fluorite EuF<sub>2</sub> by HSEsol => zone-centre transverse optical phonon frequency 192 cm⁻¹; vs observed: zone-centre TO phonon = 203 cm⁻¹ (fluorite, 80 K)
joegoldsteinite (MnCr<sub>2</sub>S<sub>4</sub>) by r2SCAN+rVV10 => E<sub>form</sub> -1.11 eV atom⁻¹
orthorhombic TbMnO<sub>3</sub> by optB86b-vdW (remark: without LO-TO splitting) => top zone-centre optical mode 629 cm⁻¹; vs observed: highest zone-centre phonon = 612.2 cm⁻¹ (powder, polarized micro-Raman at room temperature)
vysotskite (PdS) by BEEF-vdW => a 6.572 Å, length of lattice vector c 6.713 Å; vs observed: a = 6.43, c = 6.63 Å (tetragonal)
sulvanite (Cu<sub>3</sub>VS<sub>4</sub>), r2SCAN-optimized structure by DD-RSH-CAM with spin-orbit coupling => theoretical bandgap 2.64 eV; vs observed: optical gap = 1.3 eV (at an unstated temperature, by infrared absorption)
scheelite-type BaMoO<sub>4</sub> (I4<sub>1</sub>/a, no. 88) by PBE+D3 => highest phonon frequency as q → 0 including the nonanalytic term 888 cm⁻¹
B2 CoAl (Pm-3m) by DFT (LDA) => isotropic modulus of rigidity 134 GPa, E<sub>iso</sub> 332 GPa, Poisson coefficient ν in the isotropic approximation 0.235, elastic stiffness c11 349 GPa, elastic stiffness c12 139 GPa, elastic stiffness c13 139 GPa; vs observed: Young's modulus = 300 GPa
Be4B (P4/nmm) by B3LYP => a 3.342 Å, length of lattice vector c 6.998 Å; vs observed: a = 3.369, c = 7.05 Å (diffraction)